At the PET-OMat-S (machine-learned potential) level, In$_2$GaAl$_2$P$_5$ (Cm) (-2% biaxial strain parallel to (010)) shows an elastic strain energy of 8.306 meV per atom and an average in-plane normal stress (+ tensile, − compressive) of -2.982 GPa. Experiment gives SbO2 (C2/c) a volume of 12.66 Å³/atom (diffraction). According to PW91, β-diantimony tetroxide (C2/c) has a mean atomic volume of 13.5 Å3/atom. At the PBEsol level, CuScGaC$_2$ (P$\bar{4}$m2) shows a lowest optical phonon frequency at Γ (imaginary shown as negative) of -32.85 cm⁻¹. At the MACE-MPA-0 (machine-learned potential) level, Hf$_2$SnSiO$_8$ (Cmm2) shows a lowest optical phonon frequency at Γ (imaginary shown as negative) of 99.75 cm⁻¹. At the PET-OMAD-S+D3(BJ) (machine-learned potential) level, Ge$_3$Hf$_3$N$_8$ (R$\bar{3}$m) shows a mean atomic volume of 11.4 Å3/atom. When unstrained Ba2CoSe2O6Cl2 (Pnnm) is measured, the volume is 17.72 Å³/atom (293 K, diffraction). According to PBEsol, Ba2CoSe2O6Cl2 (Pnnm) (-0.5% uniaxial strain along [010]) has a mean atomic volume of 17.4 Å3/atom. At the PBEsol level, Li$_8$SiGeO$_8$ (Amm2) (under uniaxial strain of -1.6% in the [010] direction) (remark: doubtful) shows a harmonic mean of the directional hole effective masses of 2.242 m_0. According to AM05+U, Ba$_3$SrCo$_4$O$_{12}$ (Pm) ((001)-layered antiferromagnetic order) has a D(E) averaged from about 0.4 eV below to about 0.4 eV above E$_F$ of 0.315 states/eV per atom and a maximum site-projected spin moment of 1.030 Bohr magnetons. At the PET-OMat-S (machine-learned potential) level, MgTaNbO$_6$ (P$\bar{4}$2$_1$m) (-2.4% biaxial strain parallel to (001)) shows an elastic strain energy of 13.23 meV per atom and an average in-plane normal stress (+ tensile, − compressive) of -7.646 GPa. At the PET-OMAD-S (machine-learned potential) level, Al$_3$B$_3$N$_5$P (Amm2) shows a mean atomic volume of 10.8 Å3/atom. According to PBE, Sc$_3$B$_5$N$_8$ (C2) has an effective mass of electrons of 1.03 m_0. At the PBE+U level, Ni4SnGeO8 (F-43m) shows a mean atomic volume of 10.9 Å3/atom. According to PET-OMat-S (machine-learned potential), FeCo$_3$PtNi$_3$ (P4mm) (remark: without LO-TO splitting) has an ω$_{max}$(Γ) of 255 cm⁻¹. At the PBEsol level, LaYAl$_2$O$_6$ (R32) (+2.4% biaxial strain parallel to (0001)) shows a lowest optical phonon frequency at Γ (imaginary shown as negative) of -70.91 cm⁻¹, an average high-frequency dielectric constant of 4.509, a static refractive index n(0) averaged over directions of 2.123 and an extraordinary minus ordinary refractive index of -0.047. At the LDA level, CuZnAlAs2 (Pmmm) shows a mean atomic volume of 18.5 Å3/atom. Measurements on unstrained GaSb (sphalerite, F-43m) find a Young's modulus of 76 GPa. Measurements on unstrained GaSb (zincblende, F-43m) find a shear modulus of 35.4 GPa (isotropic polycrystal average). According to MACE-MPA-0 (machine-learned potential), GaSb (gallium antimonide) (P6$_3$mc) (in the unit cell of InSb) has a Hill-averaged shear modulus G$_H$ of 19.35 GPa, a polycrystalline Young's modulus (Hill) of 39.24 GPa, an elastic tensor component C$_{11}$ of 39.60 GPa, an elastic tensor component C$_{12}$ of 2.72 GPa, an elastic tensor component C$_{13}$ of -2.04 GPa and an elastic tensor component C$_{33}$ of 44.58 GPa. At the rigid-ion Morse (force field) level, SnO$_2$ (stannic oxide) (P6$_2$22) shows an E − E$_{rutile}$ of 521.2 meV per atom. At the PBE level, Si3C2Ge (P3m1) shows a D(E) averaged from about 0.2 eV below to about 0.2 eV above E$_F$ of 0.258 states/eV per atom. According to RPBE, CuAu-ordered GaAlN$_2$ (-1% biaxial strain parallel to (001)) has an elastic strain energy of 1.823 meV per atom and an average in-plane normal stress (+ tensile, − compressive) of -2.645 GPa. According to PBE, Mn$_2$PtPdNi$_4$ (Pmmm) has a D(E) averaged from about 0.2 eV below to about 0.2 eV above E$_F$ of 0.963 states/eV per atom, a spin polarisation near the Fermi level of 10.13 % and a maximum site-projected spin moment of 3.309 Bohr magnetons. According to PBE+SOC, Ga$_4$P$_3$Sb (Amm2) (remark: doubtful: the gap is so narrow that the bands may be crossed or inverted) has a theoretical E$_g$ (direct) of 0.053 eV. At the PBE+D3(BJ) level, Ga$_6$SbPTe$_4$ (C2/m) shows a D(E) averaged from about 0.4 eV below to about 0.4 eV above E$_F$ of 0.360 states/eV per atom. At the PBE level, KScPb2O6 (Amm2) (on the lattice of KScTi2O6) shows a ⟨d$_{NN}$⟩ of 2.057 angstrom and a mean bond length between the Pb site and its 4 nearest neighbours of 2.021 angstrom. At the PBE+D3 level, Li2MgSi2O6 (R-3) (at 6 GPa) shows a theoretical E$_g$ (direct) of 6.500 eV. According to MACE-MPA-0 (machine-learned potential), rutile germania (P4$_2$/mnm) (+2% biaxial strain parallel to (100)) has an elastic strain energy of 9.043 meV per atom and an average in-plane normal stress (+ tensile, − compressive) of 7.385 GPa. At the PBE level, Cd$_4$Zn$_3$Se$_7$ (Imm2) shows an effective mass of electrons of 0.07 m_0. In experiments on unstrained K2SeBr6 (Fm-3m), the volume is 30.91 Å³/atom (diffraction). At the LDA level, K$_2$SeBr$_6$ (potassium hexabromoselenate) (Fm$\bar{3}$m) (under uniaxial strain of -0.5% in the [110] direction) shows a mean atomic volume of 29.0 Å3/atom. According to Stillinger-Weber (force field), CdZn$_3$S$_4$ (P3m1) (+1% biaxial strain parallel to (0001)) has an elastic strain energy of 1.837 meV per atom and an average in-plane normal stress (+ tensile, − compressive) of 1.429 GPa. According to PBE+D4, KAgI2 (P-3m1) has a mean atomic volume of 34.4 Å3/atom. As measured, CaSnO3 (R-3) at ambient pressure has a volume of 13.29 Å³/atom (diffraction). At the PET-MAD-S 1.6 (machine-learned potential) level, CaSnO$_3$ (calcium tin oxide) (R$\bar{3}$) (under an applied pressure of 9 GPa) shows a mean atomic volume of 12.6 Å3/atom. At the PBE level, Na$_2$CdGe (F$\bar{4}$3m) shows a heat of formation of -0.10 eV per atom. At the PBE+D3(BJ) level, Pt$_3$SSe$_5$ (P3m1) (+3% biaxial strain parallel to (0001)) shows a D(E) averaged from about 0.2 eV below to about 0.2 eV above E$_F$ of 0.225 states/eV per atom, an elastic strain energy of 19.81 meV per atom and an average in-plane normal stress (+ tensile, − compressive) of 5.573 GPa.